First-principles data

compound	space group	method	calculated minimum direct band gap [eV]	experimental value
hexagonal gallium(III) phosphide	-	GW (G0W0@PBE)	1.891	GaP (P63mc): band gap 2.19 eV (nanostructure, film, 10 K, photoluminescence excitation)
KNbO3	Amm2	GW (G0W0@PBE)	4.067	-